First-principles data

Formula	Space group	Case	Method	Remark	Result	experiment
monoclinic Cu2HgTiSeTe3	Cm, monoclinic	-	PBEsol	-	DOS within ~0.2 eV of EF 0.100 states/eV per atom	-
tetragonal PtPdAuGa	P4mm, tetragonal	-	vdW-DF2	-	DOS within ~0.2 eV of EF 0.350 states/eV per atom; average electron speed at the Fermi level 7.326 10⁵ m/s	-
orthorhombic Y2AuCu	Pmc2_1, orthorhombic	on the lattice of La2AuCu	PBEsol	-	DOS within ~0.2 eV of EF 0.941 states/eV per atom	-
monoclinic IrCo4	C2/m, monoclinic	-1.6% uniaxial strain along [100]	PBEsol	-	DOS within ~0.2 eV of EF 1.514 states/eV per atom; degree of spin polarisation around EF -17.45 %; largest local magnetic moment (spin contribution) 1.477 Bohr magnetons; strain energy 3.636 meV/atom; σ (uniaxial, tension positive) -6.277 GPa	-
tetragonal MnPt7Si2	I4/mmm, tetragonal	-3% uniaxial strain along [001], other dimensions held	r²SCAN	-	DOS within ~0.2 eV of EF 0.385 states/eV per atom; degree of spin polarisation around EF -2.69 %; largest local magnetic moment (spin contribution) 4.047 Bohr magnetons	-
NbRuFeIn	F-43m	-	BEEF-vdW	-	DOS within ~0.2 eV of EF 0.260 states/eV per atom; average electron speed at the Fermi level 1.786 10⁵ m/s	-
Ta4Ga3Al	Pmm2	+0.5% uniaxial strain along [001]	HSE06	-	DOS within ~0.2 eV of EF 0.199 states/eV per atom; strain energy 0.285 meV/atom; σ (uniaxial, tension positive) 1.207 GPa	-
tetragonal Ir2NbGe2	I4/mmm, tetragonal	-	r²SCAN	-	DOS within ~0.2 eV of EF 0.423 states/eV per atom	-
orthorhombic Ir2NiCuAl6	Amm2, orthorhombic	at 2.5 GPa	WC	-	DOS within ~0.2 eV of EF 0.333 states/eV per atom	-
trigonal Sc2C	P-3m1, trigonal	-	HSE06	-	DOS within ~0.2 eV of EF 0.530 states/eV per atom; average electron speed at the Fermi level 2.731 10⁵ m/s	-
orthorhombic TiNi2	Immm, orthorhombic	on the lattice of VNi2	r²SCAN	-	DOS within ~0.2 eV of EF 0.699 states/eV per atom; average electron speed at the Fermi level 3.740 10⁵ m/s	-
tetragonal MgFeRh4Al2	P4/mmm, tetragonal	-	PBEsol	-	DOS within ~0.2 eV of EF 0.209 states/eV per atom; degree of spin polarisation around EF 18.14 %; G_VRH 105.5 GPa; modulus of elasticity (Hill average) 268.1 GPa; elastic stiffness c11 343.8 GPa; elastic stiffness c12 112.6 GPa	-
Cu2HgPbSe2Te2	C2	-3% uniaxial strain along [001], other dimensions held	HSE06	-	DOS within ~0.2 eV of EF 0.074 states/eV per atom	-
L10 CoPt	P4/mmm	-	LDA	-	DOS within ~0.2 eV of EF 1.199 states/eV per atom; average electron speed at the Fermi level 3.783 10⁵ m/s; degree of spin polarisation around EF -46.16 %; largest local magnetic moment (spin contribution) 1.669 Bohr magnetons	ordered moment = 1.7 μB (for Co, on a powder)
Ge2SnSe2Te2	C2/m	-	LDA	-	DOS within ~0.2 eV of EF 0.400 states/eV per atom	-
trigonal La2Al2Pb3Ge	P3m1, trigonal	-0.8% uniaxial strain along [11-20]	HSE06	-	DOS within ~0.2 eV of EF 0.423 states/eV per atom; strain energy 0.335 meV/atom; σ (uniaxial, tension positive) -0.402 GPa	-
hexagonal WGe2	P6_222, hexagonal	-	LDA	-	DOS within ~0.2 eV of EF 0.267 states/eV per atom	-
TaCo3Al2	P4/mmm	-	MS2	-	DOS within ~0.2 eV of EF 0.450 states/eV per atom	-
rhombohedral AgInSe2	R-3m, rhombohedral	+2% uniaxial strain along [11-20], other dimensions held	r²SCAN	-	DOS within ~0.2 eV of EF 0.212 states/eV per atom; average electron speed at the Fermi level 3.403 10⁵ m/s; strain energy 2.878 meV/atom; σ (uniaxial, tension positive) 2.050 GPa	-
D03 Fe3Ge	-	-	BEEF-vdW	-	DOS within ~0.2 eV of EF 0.748 states/eV per atom; average electron speed at the Fermi level 2.898 10⁵ m/s; degree of spin polarisation around EF -24.76 %; largest local magnetic moment (spin contribution) 2.537 Bohr magnetons; MAE (positive for easy axis) 0.000 meV/atom; magneto-crystalline anisotropy energy (MAE) per volume (positive values favour an easy axis) 0.000 MJ/m³	Fe3Ge (Pm-3m): ordered moment = 2.2 μB (for Fe, by magnetisation measurements)
ζ′-Au5Sn	-	+3% biaxial strain in the (0001) plane	r2SCAN+rVV10	doubtful: the k-mesh, or the interpolation on it, may be too coarse	DOS within ~0.2 eV of EF 0.322 states/eV per atom	-
orthorhombic TaTi3C2Si2	Pmm2, orthorhombic	-	rSCAN	-	DOS within ~0.2 eV of EF 0.512 states/eV per atom	-
fcc Au	-	+2.4% uniaxial strain along [110], other dimensions held	PBEsol	-	DOS within ~0.2 eV of EF 0.287 states/eV per atom; average electron speed at the Fermi level 13.33 10⁵ m/s	-
rhombohedral In2Li2SrP2	R-3m, rhombohedral	on the lattice of Na2Li2SrP2	PBEsol	-	DOS within ~0.2 eV of EF 0.398 states/eV per atom	-